DFT results

With a Pourbaix diagram (r2SCAN, with tabulated energies of ions and oxides), we obtain for monoclinic Ag4CdSi2S7 (Cc) (pH: 7) a thermodynamic driving force for aqueous decomposition at pH 7 and a potential of 0.15 V of 0.40 eV/atom, a proportion of atoms other than O and H forming aqueous or gaseous species at 0.15 V and pH 7 of 57 % and a PBR based on oxygen-containing solid products (pH 7, 0.15 V) of 0.0.